Computed values

[PBE] BaCoF₄ (Cmc2₁, No. 36): cell parameter a = 4.224 angstrom, b-axis length = 14.899 angstrom, unit-cell parameter c = 5.924 angstrom; vs observed: a = 4.21, b = 14.628, c = 5.852 Å (diffraction, on the paper's own axes)
[rev-vdW-DF2] Ru₃Sn₇ (Im3̄m, No. 229): cell parameter a = 9.423 angstrom; vs observed: a = 9.351 Å (Ir3Sn7 type (D8f))
[revPBE+D3] hexagonal PbPt: cell parameter a = 4.284 angstrom, unit-cell parameter c = 5.494 angstrom; vs observed: a = 4.26, c = 5.47 Å (powder X-ray diffraction)
[PBEsol] defect chalcopyrite CdIn₂Te₄: cell parameter a = 6.250 angstrom, unit-cell parameter c = 12.371 angstrom; vs observed: a = 6.205, c = 12.41 Å (defect chalcopyrite, 298 K)
[r2SCAN] Ag2PdO2 (Immm): cell parameter a = 3.010 angstrom, b-axis length = 4.554 angstrom, unit-cell parameter c = 9.938 angstrom; vs observed: a = 3.008 Å (X-ray powder diffraction, on the paper's own axes)
[HSE06] c-Si: cell parameter a = 5.437 angstrom; vs observed: a = 5.431 Å (cubic (FCC lattice))
[vdW-DF3-opt2] Sr (Fm-3m): cell parameter a = 5.918 angstrom; vs observed: a = 6.085 Å (α, fcc)
[r2SCAN0] Ba₂InTe₅Y (Cmc2₁, No. 36): cell parameter a = 4.551 angstrom, b-axis length = 20.420 angstrom, unit-cell parameter c = 14.319 angstrom; vs observed: a = 4.514, b = 20.087, c = 14.093 Å (153 K, X-ray diffraction, on the paper's own axes)
[PBEsol] Ni2TiAl (Fm-3m): cell parameter a = 5.828 angstrom; vs observed: a = 5.87 Å (Cu2AlMn type (L21))
[rVV10] S₄Tl₃V (I4̄3m, No. 217): cell parameter a = 7.610 angstrom; vs observed: a = 7.51 Å
[r2SCAN0] gamma-O₃W: cell parameter a = 7.301 angstrom, b-axis length = 7.551 angstrom, unit-cell parameter c = 10.602 angstrom, lattice angle β = 133.15 deg; vs observed: a = 7.297, b = 7.528, c = 7.68 Å (monoclinic, powder, P21/n setting, XRD Rietveld refinement, on the paper's own axes)
[revPBE+D3] B20 PtAl (P213): cell parameter a = 4.833 angstrom; vs observed: a = 4.863 Å (FeSi type, powder XRD with LaB6 standard)
[PBE] α-Bi₂O₅Se: cell parameter a = 11.691 angstrom, b-axis length = 16.716 angstrom, unit-cell parameter c = 5.572 angstrom; vs observed: a = 11.425, b = 16.244, c = 5.487 Å (293 K, diffraction, on the paper's own axes)
[r2SCAN0] B₂CLuNi₂ (I4/mmm, No. 139): cell parameter a = 3.452 angstrom, unit-cell parameter c = 10.338 angstrom; vs observed: a = 3.472 Å (298 K)
[rev-vdW-DF2] thiospinel Cr₂S₄Zn: cell parameter a = 9.952 angstrom; vs observed: a = 9.94 Å (H1_1 (spinel type), diffraction)
[B3LYP] SmBiW2O9 (Pnma): cell parameter a = 32.879 angstrom, b-axis length = 5.742 angstrom, unit-cell parameter c = 4.044 angstrom; vs observed: a = 32.38, b = 5.664, c = 3.996 Å (293 K, diffraction, on the paper's own axes)
[r2SCAN0] K3CdB5O10 (P21/c): cell parameter a = 7.538 angstrom, b-axis length = 18.771 angstrom, unit-cell parameter c = 8.327 angstrom, lattice angle β = 120.75 deg
[B3LYP] perovskite F₃KNi: cell parameter a = 4.057 angstrom; vs observed: a = 4.012 Å (cubic perovskite, X-ray diffraction)
[HSE06] HfO₃Sr (Pnma, No. 62): cell parameter a = 5.801 angstrom, b-axis length = 8.166 angstrom, unit-cell parameter c = 5.764 angstrom; vs observed: a = 4.069 Å (perovskite, pseudocubic cell, on the paper's own axes)
[RPBE] layered CoLiO₂: cell parameter a = 2.875 angstrom, unit-cell parameter c = 14.234 angstrom; vs observed: a = 2.816, c = 14.08 Å (powder X-ray diffraction)
[r2SCAN0] K2Mn(SO4)2·2H2O (P-1): cell parameter a = 6.519 angstrom, b-axis length = 7.301 angstrom, unit-cell parameter c = 10.644 angstrom, angle between the b and c axes = 72.78 deg, lattice angle β = 74.07 deg, lattice angle γ = 69.63 deg
[BLYP] Er (P63/mmc): cell parameter a = 3.616 angstrom, unit-cell parameter c = 5.598 angstrom; vs observed: a = 3.56 Å (hexagonal)
[SCAN] rhombohedral Bi (R-3m): cell parameter a = 4.550 angstrom, unit-cell parameter c = 11.621 angstrom; vs observed: a = 4.546, c = 11.86 Å (hex)
[r2SCAN] Cu6Sn5 (C2/c): cell parameter a = 10.985 angstrom, b-axis length = 7.275 angstrom, unit-cell parameter c = 9.833 angstrom, lattice angle β = 98.59 deg; vs observed: a = 11.022, b = 7.282, c = 9.827 Å (on the paper's own axes)